Computed values

When Mo3TiSe8 in Pmm2 is calculated with GFN1-xTB (tight binding), the cell volume per atom is 20.1 Å3/atom.
When TaTiC in P3m1 is calculated with RPBE, the cell volume per atom is 13.8 Å3/atom.
We ran PBEsol on TiScN2 in P4/mmm, tetragonal (at a pressure of 5 GPa) and found that its cell volume per atom is 10.0 Å3/atom.
When GeC2O6 in C2 is calculated with PBE, the cell volume per atom is 9.3 Å3/atom.
When BAlPSb in Pmm2, orthorhombic is calculated with PET-OMat-S (machine-learned potential), the cell volume per atom is 19.4 Å3/atom.
As measured, unstrained SrTiO3 (I4/mcm) has a volume of 11.84 Å³/atom (diffraction). When tetragonal STO in I4/mcm, tetragonal (-1% [001] uniaxial strain) is calculated with rigid-ion Morse (force field) (remark: doubtful), the cell volume per atom is 12.0 Å3/atom.
We ran PET-OMat-S (machine-learned potential) on Co7Ir3 in P3m1, trigonal (at a pressure of 10 GPa) and found that its cell volume per atom is 11.7 Å3/atom.
We ran PBE on Si3C2Sn in P3m1, trigonal and found that its cell volume per atom is 16.0 Å3/atom.